| compound | space group | case | lab value | theory | remark | result |
|---|---|---|---|---|---|---|
| BaSi₇P₁₀ | P1, #1 | - | - | PBEsol | - | directionally averaged hole effective mass (harmonic mean) 0.841 m₀ |
| FrCsMnF5 | Pmmm | - | - | HSE06 | - | atomic volume 23.0 Å³/atom |
| Mn₃Si (trimanganese silicide) | Pm-3n, #223 | - | Mn3Si (Fm-3m): volume 11.67 Å³/atom (diffraction) | PBEsol | - | atomic volume 10.7 Å³/atom |
| InTe (indium(II) telluride) | Fm-3m, #225 | - | a = 6.177 Å (298 K); InTe (tetragonal, I4/mcm): density 6.29 g/cm³ | r²SCAN | - | cell parameter a 6.232 Å; mass per unit volume 6.654 g/cc; mean distance to the closest neighbouring atom 3.116 Å; shortest In nearest-neighbour distance 3.116 Å; longest In–neighbour distance in the first coordination sphere 3.116 Å |
| Hf₄TiSe₅Te₅ | P3m1, #156 | uniaxial [1-100] strain of -0.75% | - | HSE06 | - | density of states within about 0.4 eV of the Fermi energy 0.183 states/eV per atom |
| Hf3NiO | Cmcm | on the lattice of Hf3NiN | - | r²SCAN | - | mean distance to the closest neighbouring atom 2.342 Å; mean O-site bond distance (CN = 6) 2.277 Å |
| YInPb₂O₇ | Imma, #74 | fixed YInRu₂O₇ cell | - | r2SCAN+rVV10 | - | calculated band gap Eg 1.38 eV |
| Heusler MnCo₂Si | Fm-3m, #225 | (111) biaxial strain, ε = +2% | unstrained MnCo2Si (Heusler, Fm-3m): ordered moment 3.57 μB (for Mn) | PBEsol | - | density of states within about 0.2 eV of the Fermi energy 0.309 states/eV per atom; average Fermi velocity 5.095 10⁵ m/s; near-EF spin polarization 98.74 %; maximum site-projected spin moment 2.967 Bohr magnetons; energy relative to the unstrained structure 13.03 meV/atom; mean in-plane stress (negative in compression) 9.442 GPa |
| MgAgCl3 | R-3 | - | - | r²SCAN | doubtful | directionally averaged hole effective mass (harmonic mean) 2.428 m₀ |
| Se | C2/m | at 6 GPa | Se (P21/c) at ambient pressure: volume 30.28 Å³/atom (diffraction) | rev-vdW-DF2 | - | atomic volume 21.1 Å³/atom |
| CoCu5Pd3 | Imm2 | at 20 GPa | - | LDA | - | magnetic moment per atom 0.21 μB/atom |
| MoMnPt₄Al₂ | P4mm, #99 | - | - | PET-OMat-S (machine-learned potential) | - | elastic constant C44 68.65 GPa; maximum zone-centre phonon frequency ω_max of the modelled cell 287.5 1/cm; polycrystalline Poisson's ratio ν (Hill average) 0.352; longitudinal wave velocity of the polycrystalline aggregate 4.409 km s⁻¹; shear sound speed (polycrystalline) 2.106 km s⁻¹; Debye temperature from elastic wave velocities 286.2 K |
| YI₃ (yttrium triiodide) | - | 2D sheet | - | r²SCAN | - | conduction band minimum below the vacuum level 3.65 eV |
| ScRh4In3 | R-3m | - | - | r2SCAN+SOC | - | formation energy per atom -0.73 eV atom⁻¹ |
| Sr₃HfZrO₇ | I4mm, #107 | - | - | MACE-MPA-0+D3(BJ) (machine-learned potential) | - | formation energy per atom -3.44 eV atom⁻¹ |
| HfTiP | P-62m, #189 | uniaxial [11-20] strain of -1% | - | WC | - | calculated band gap Eg 0.00 eV |
| SrSn₂Se₃ | Immm, #71 | uniaxial [010] strain of +1.2% | - | LDA | - | calculated smallest valence-to-conduction band gap at the same k-point 0.805 eV |
| B20 chromium monogermanide | P2₁3, #198 | uniaxial [111] strain of -1.5% | - | LDA | - | magnetic moment per atom 0.40 μB/atom |
| Ti₄Mn | I4/m, #87 | - | - | r2SCAN+rVV10 | - | density of states within about 0.2 eV of the Fermi energy 1.103 states/eV per atom |
| Ag₂CdSiS₄ | Pmn2₁, #31 | - | band gap 2.56 eV (powder, diffuse reflectance) | PBEsol | - | calculated smallest valence-to-conduction band gap at the same k-point 1.038 eV |
| AlB2-type titanium diboride | - | uniaxial [11-20] strain of +1.2% | - | BLYP | - | density of states within about 0.2 eV of the Fermi energy 0.151 states/eV per atom; average Fermi velocity 4.188 10⁵ m/s; energy relative to the unstrained structure 2.194 meV/atom; uniaxial tensile stress (negative in compression) 6.746 GPa |
| CrF₅ (chromium(V) fluoride) | C2/m, #12 | fixed MoF₅ cell | - | rev-vdW-DF2 | - | mean distance to the closest neighbouring atom 1.763 Å; mean Cr-site bond distance (CN = 6) 1.804 Å |
| Na2H11PO8 | Pmn21 | +3% uniaxial strain along [100] | - | rVV10 | without LO-TO splitting | ω_max(Γ) 3440 1/cm |
| Ba₄Au₈SnBiAs₆ | I-42m, #121 | - | - | PET-OMat-S (machine-learned potential) | - | atomic volume 25.0 Å³/atom |